magnesium thioaluminate (MgAl2S4) [R-3m, rhombohedral]; rev-vdW-DF2; volume per atom 20.7 Å³/atom; vs experiment: MgAl2S4 (Pnma): volume = 19.10 Å³/atom (diffraction)
CsInI2 [P21/m]; r²SCAN+rVV10; volume per atom 45.1 Å³/atom
Co14Pd [P42/mnm]; DFT-r2SCAN; volume per atom 11.3 Å³/atom
Dy5Tl3 intermetallic [P6_3/mcm, hexagonal]; DFT-r2SCAN; volume per atom 28.8 Å³/atom
Hf2Zr2N3 [C2/m]; r²SCAN+rVV10; volume per atom 13.4 Å³/atom
magnesium manganese iridium boride (Mg2MnIr5B2) [P4/mbm, tetragonal]; DFT-r2SCAN; volume per atom 12.9 Å³/atom
MgB2O4 [P21/c]; DFT-r2SCAN; volume per atom 7.9 Å³/atom
Sc3Si [P42/n]; DFT-r2SCAN; volume per atom 21.6 Å³/atom